Simulation summary

ordered Mg₀.₅Hg₀.₅O [R3̄m, rhombohedral] / r²SCAN+rVV10 / bulk modulus 112 GPa
Mg₄As₂O [Pnma, orthorhombic], (0 1 1) slab / r²SCAN+rVV10 / surface energy 0.9 J/m²
Ba2Nb7O10 [I4/mmm] / DFT (r2SCAN) / surface energy of the lowest termination of the easiest face 0.62 J/m² / work function of the lowest termination of the easiest face 1.09 eV
Al₄GeO₈ [C2/m, monoclinic] / hybrid DFT (HSE06) / calculated least direct gap 6.01 eV
Sc₆Sb₅Se [C2/m, monoclinic] / r²SCAN+rVV10 / calculated band gap 0.0 eV
Li₂Ru₄Ga₃ [I4/mmm, tetragonal] / r²SCAN+rVV10 / magnetic moment 0.0 μB per atom
NiPd₄ [I4/m, tetragonal], (1 0 1) slab / DFT (r2SCAN) / surface energy 1.8 J/m²
Na7Bi3Nb4O21 [R3] / hybrid DFT (HSE06) / calculated band gap 3.1 eV
TiRe2FeAl2 [C2/m], (11-2) surface / DFT (r2SCAN) / work function 4.6 eV
Ni₁₀O₉ [R3̄m, rhombohedral] / DFT (r2SCAN) / formation energy -1.1 eV per atom
Nb₄Co₃NiSn₄ [P4̄3m, cubic], (3 1 0) slab, without spin polarization / DFT (r2SCAN) / surface energy 2.2 J/m²
Sb2O3 [R-3c] / hybrid DFT (HSE06) / calculated least direct gap 3.51 eV / calculated band gap with spin-orbit coupling 3.31 eV; vs observed: Sb2O3 (Fd-3m): optical gap 4.0 eV (roughly, for indirect transitions, at an unstated temperature, by optical measurements); Sb2O3 (orthorhombic, Pccn): optical gap 3.3 eV